First-principles data

* MgTa2O6 in C2/m: evGW@r2SCAN calculated band gap 7.40 eV [experiment: MgTa2O6 (P42/mnm): band gap = 4.28 eV (absorption edge in optical transmission)]
* orthorhombic manganese(II) sulfate (MnSO4) in Cmcm: r2SCAN calculated band gap 2.70 eV
* tetragonal LiMgBN2 in I-4m2: HSEsol calculated band gap 3.70 eV
* tetragonal CaPdGa2Ge(100) surface in I4mm, d_slab = 4.1 Å: HSE06 calculated band gap 0.00 eV
* LiSbO3 in R-3c: HSE06 calculated band gap 3.89 eV
* tetragonal ruthenium monoboride (RuB) in I4_1md, (110) surface, d_slab = 5.0 Å: HSE06 calculated band gap 0.00 eV
* orthorhombic BaAg2SiSe2Te2 in Fmm2: HISS calculated band gap 1.67 eV
* RaSnF6 in R-3, (11-20) surface, 11.3 Å film: PBEsol calculated band gap 5.12 eV
* Rb4K8SbAsBi2 in Imm2: PBEsol calculated band gap 0.00 eV
* Mg2HfZr3N6 in C2/m, (010) surface, 9.5 Å film: r2SCAN calculated band gap 0.00 eV
* CaBiO2I in Cmcm, (110) surface, 10.5 Å film: HSE12 calculated band gap 4.40 eV
* triclinic Nb2PdS4 in P-1: HSE06 calculated band gap 0.00 eV